DFT results

alpha-cobalt in No. 194 by revPBE+D3 → spin magnetic moment of Co 1.67 μB [lab value: ordered moment 1.71 μB (powder, for Co)]
orthorhombic CuRbS₃Zr in No. 63 by AM05 → a 3.729 Å, b-axis lattice constant 14.816 Å, unit-cell edge length c 9.701 Å [lab value: a = 3.76 Å (single crystal, 293 K, single-crystal X-ray diffraction, on the paper's own axes)]